| formula | space group | case | experiment | functional | theoretical E_gap [eV] |
|---|---|---|---|---|---|
| SnCdO₃ | C2/m | - | SnCdO3 (Pnma): optical gap 3.0 eV (at an unstated temperature) | GGA-PBE | 0.7 |
| Ca₃P₂ | P-3m1 | uniaxial strain ∥ [11-20]: +2% | - | PBE0 | 2.0 |